First-principles data

GaKS2 (I4/mcm) was studied in HISS, where its theoretical smallest direct gap equals 4.824 eV and its hole mass (harmonic mean over directions) equals 0.884 m_e. Within HSE06 hybrid DFT, CaLi4N2 (I41/amd) (using the Li4SrN2 cell parameters) is found to have a theoretical smallest direct gap of 2.134 eV. Al2BaO4 (C2) (uniaxial strain ε = -1.2% along [001]) was studied in HSE06 hybrid DFT, where its theoretical smallest direct gap equals 5.917 eV. Experimentally, Al2BaO4 (P63) has an optical gap of 6.5 eV (roughly, at 10 K, by ultraviolet excitation spectroscopy, on a powder). Ag2GeHgSSe3 (Cm) ((001) in-plane biaxial strain of +1%) was studied in r²SCAN+SOC, where its theoretical smallest direct gap equals 0.160 eV. HgGa4P4Se (R3m) (on the lattice of HgGa4As4Se) was studied in HSEsol+SOC, where its theoretical smallest direct gap equals 0.843 eV. bismuthinite (Bi2S3) (Pnma) (uniaxially strained by -2.4% along [001], zero transverse strain) was studied in DD-RSH-CAM+SOC, where its theoretical smallest direct gap equals 1.373 eV. As measured, Bi2S3 (Pnma) has a smallest direct gap of 1.7 eV (electrodeposited film). Within AM05, B2Cu2STe3 (C2) is found to have a theoretical smallest direct gap of 0.802 eV. Within r2SCAN meta-GGA, Ag2CsKTe2 (P-3m1) is found to have a theoretical smallest direct gap of 0.944 eV. Within HSE06 hybrid DFT, Hg2I6LiNa (Cm) is found to have a theoretical smallest direct gap of 2.381 eV. Within SOGGA11-X, Se3TeZn4 (Pmm2) (under +5.4% shear between [100] and [001]) is found to have a theoretical smallest direct gap of 3.847 eV. Cd4Hg2S4TeSe (P1) (+4.5% biaxial strain in the (001) plane, other dimensions held) was studied in SCAN, where its theoretical smallest direct gap equals 0.294 eV. Within rSCAN, Al3GaO6 (Pc) is found to have a theoretical smallest direct gap of 5.325 eV. In the lab, Al3GaO6 (alloy, R-3c) shows a band gap of 7.88 eV (film, XPS energy-loss onset).